Calculated properties

[MACE-MPA-0 (machine-learned potential)] Rh4MnNiSe12 (P-1, no. 2): cell volume per atom = 20 A^3/atom
[MACE-MPA-0 (machine-learned potential)] Ga4BAs3Sb2 (R3m): cell volume per atom = 24 A^3/atom
[DFT (r2SCAN)] ZnGa4As4S (R3m, no. 160): cell volume per atom = 22 A^3/atom
[r2SCAN+D3(BJ)] Ca2GeP2 (Cmc2_1, no. 36): cell volume per atom = 22 A^3/atom
[WC] HfAgCu (P4/mmm, no. 123): cell volume per atom = 16 A^3/atom
[DFT-PBEsol] Rb2TlBr3 (Immm, no. 71): cell volume per atom = 38 A^3/atom
[AM05] CuAgZnZrSe4 (C2, no. 5): cell volume per atom = 24 A^3/atom
[DFT (r2SCAN)] Zr6N (P-31m, no. 162): cell volume per atom = 21 A^3/atom
[r2SCAN+D3(BJ)] CaAg2GeS4 (I222, no. 23): cell volume per atom = 21 A^3/atom
[DFT (r2SCAN)] Zr5Te4 (I4/m): cell volume per atom = 25 A^3/atom; vs experiment: volume 24.74 Å³/atom (293 K, diffraction)
[SevenNet-l3i5+D3(BJ) (machine-learned potential)] CBiO3 (R-3m): cell volume per atom = 14 A^3/atom
[DFT (r2SCAN)] YSc2N3 (P4/nmm, no. 129): cell volume per atom = 13 A^3/atom